rhombohedral GaAlS3 [R32, No. 155] | WC | V/N: 17.7 Å³ per atom
trigonal AuCuSn2 [P3m1, No. 156] | MACE-MPA-0 (machine-learned potential) | V/N: 21.6 Å³ per atom
Au3Sn3Si [Cm] | PET-OMat-S (machine-learned potential) | V/N: 23.4 Å³ per atom
rhombohedral AgNiBiBr [R3m, No. 160], at a pressure of 4.5 GPa | PW91 | V/N: 22.1 Å³ per atom
monoclinic In2O3 [C2/m, No. 12], (100)-plane biaxial strain: -1% | DFT (PBEsol) | V/N: 13.1 Å³ per atom [lab value: unstrained In2O3 (R-3c): volume = 12.61 Å³/atom (diffraction)]
calcite-type ScBO3 [R-3c] | DFT (r2SCAN) | V/N: 10.0 Å³ per atom [lab value: volume = 9.93 Å³/atom (diffraction)]
W3MoSe8 [Imm2], -1.5% biaxial strain in the (010) plane | GFN1-xTB (tight binding) | V/N: 18.5 Å³ per atom
GaB3N3As [Cm], at 2 GPa | rev-vdW-DF2 | V/N: 11.6 Å³ per atom
hexagonal TaSi2 | DFT (PBE) | V/N: 14.7 Å³ per atom [lab value: volume = 14.47 Å³/atom (diffraction)]
tetragonal GeSb2Te4 [I-4m2, No. 119], at a pressure of 0.5 GPa | DFT (PBEsol) | V/N: 30.4 Å³ per atom
monoclinic MgScGaSnN4 [Pm, No. 6] | DFT (PBE) | V/N: 13.8 Å³ per atom
ZrVP [Pnma], -1.5% biaxial strain in the (100) plane | DFT (r2SCAN) | V/N: 15.0 Å³ per atom [lab value: unstrained ZrVP (Pnma): volume = 15.39 Å³/atom (diffraction)]
rhombohedral In5B2N7 [R3m, No. 160] | DFT (r2SCAN) | V/N: 12.9 Å³ per atom
bcc Sb | DFT (PBE) | V/N: 27.2 Å³ per atom [lab value: Sb (R-3m): volume = 29.99 Å³/atom (78 K, diffraction)]
orthorhombic Ga2B2N3As [Pmm2, No. 25] | DFT (LDA) | V/N: 13.7 Å³ per atom
orthorhombic BaPbTi2O6 [Amm2, No. 38], (001)-plane biaxial strain: -0.75% | DFT (PBEsol) | V/N: 12.5 Å³ per atom
monoclinic NaLiTaNbO6 [C2, No. 5] | DFT (PBE) | V/N: 13.4 Å³ per atom
rhombohedral InBAsSb [R3m, No. 160] | r2SCAN+D3(BJ) | V/N: 22.9 Å³ per atom
tetragonal CrTeO6 [P4/mbm, No. 127] | DFT (PBEsol) | V/N: 12.2 Å³ per atom
In2PBi [R3m], -0.8% uniaxial strain along [11-20] | DFT (PBEsol) | V/N: 31.2 Å³ per atom
tetragonal W7Mo [P-4m2, No. 115] | DFT (PBE) | V/N: 16.3 Å³ per atom
rhombohedral CuPb4Se4S4 [R3m, No. 160], (0001)-plane biaxial strain: +1.2% | PET-MAD-S 1.6 (machine-learned potential) | V/N: 26.9 Å³ per atom
rhombohedral CuFeC2O6 [R-3, No. 148] | r2SCAN+rVV10 | V/N: 9.3 Å³ per atom
hexagonal AlPO4 [P63mc, No. 186] | DFT (PBE) | V/N: 18.0 Å³ per atom [lab value: AlPO4 (P3221): volume = 12.88 Å³/atom (298 K, diffraction)]